{"formula": "Zr2N", "sg": "P4_2/mnm", "case": "(100) surface plane, d_slab = 10.7 Å", "xc": "DFT (PBEsol)", "work function Φ [eV]": 3.36}
{"formula": "Ni2TlS2", "sg": "I4/mmm", "xc": "DFT (PBEsol)", "lattice parameter along the a axis [Å]": 3.713, "cell parameter along the c axis [Å]": 12.56, "experimental value": "a = 3.792, c = 12.77 Å (diffraction)"}
{"formula": "W2CoB2", "sg": "Immm", "case": "(100) surface plane, d_slab = 9.5 Å", "xc": "PET-OMat-S (machine-learned potential)", "γ_surf [J/m²]": 3.98}
{"formula": "Ca4IBr7", "sg": "Cm", "xc": "DFT (PBEsol)", "E_f [eV atom⁻¹]": -2.13}